According to AM05, Pd2CuAl (Fmmm) has a cell volume per atom of 13 Å³/atom.

According to r2SCAN meta-GGA, Ag2HgSnSTe3 (Cm) (at 4 GPa) has a cell volume per atom of 29 Å³/atom.

According to r2SCAN+D4, SO2 (Aea2) (at 1 GPa) has a cell volume per atom of 16 Å³/atom. When SO2 (Aea2) at ambient pressure is measured, the volume is 18.45 Å³/atom (143 K, diffraction).

According to r2SCAN meta-GGA, AgCu3O2 (P2) has a cell volume per atom of 14 Å³/atom.

At the r2SCAN meta-GGA level, BaAlInSe2Te2 (Ama2) shows a cell volume per atom of 34 Å³/atom.

According to DFT (PBEsol), TaTi2MoCo2 (Fmm2) has a cell volume per atom of 14 Å³/atom.

At the r2SCAN+SOC level, Fr4AuBr3 (Cmmm) shows a cell volume per atom of 51 Å³/atom.

According to DFT (PBEsol), SrV2O6 (C2/m) has a cell volume per atom of 13 Å³/atom. Measurements on SrV2O6 (Pnma) find a volume of 12.49 Å³/atom (diffraction).

At the r2SCAN meta-GGA level, Mg2Cd3S4Se (R3m) (+0.75% biaxial strain in the (10-10) plane) shows a cell volume per atom of 25 Å³/atom.

At the DFT (PBEsol) level, AgCaAsS4 (I-4) shows a cell volume per atom of 24 Å³/atom.

According to SG4, Hf2Pb (Cmcm) has a cell volume per atom of 22 Å³/atom.

According to r2SCAN+D3(BJ), cesium tellurite (P321) has a cell volume per atom of 26 Å³/atom.

At the vdW-DF3-opt1 level, HfTa2 (P-6m2) shows a cell volume per atom of 19 Å³/atom.

According to optB88-vdW, ZrVCSi (P-3m1) has a cell volume per atom of 14 Å³/atom.

According to DFT (PBEsol), YCuAu2 (I4/mmm) has a cell volume per atom of 18 Å³/atom.

At the DFT (PBEsol) level, LaGaZn (C2/m) shows a cell volume per atom of 22 Å³/atom.